First-principles data

We ran r2SCAN on cubic Na3Si17 in Fd-3m and found that its a-axis length is 14.716 Å. Measurements on it find a = 14.717 Å (single crystal, X-ray diffraction from).
We ran vdW-DF-cx on tellurantimony (diantimony tritelluride) and found that its a-axis length is 4.285 Å and its unit-cell parameter c is 30.050 Å. Measurements on Sb2Te3 (R-3m) find a = 4.262, c = 30.45 Å (tetradymite structure).
We ran r2SCAN+rVV10 on chromium germanium carbide MAX phase in P6_3/mmc and found that its a-axis length is 2.998 Å and its unit-cell parameter c is 11.926 Å. When it is measured, a = 2.961, c = 12.122 Å (Cr2AlC type).
We ran r2SCANh on HfB2O5 in P21/c and found that its a-axis length is 4.376 Å, its length of lattice vector b is 6.891 Å, its unit-cell parameter c is 8.950 Å and its unit-cell angle β is 90.72 degrees. When it is measured, a = 4.384, b = 6.905, c = 8.973 Å (X-ray diffraction, on the paper's own axes).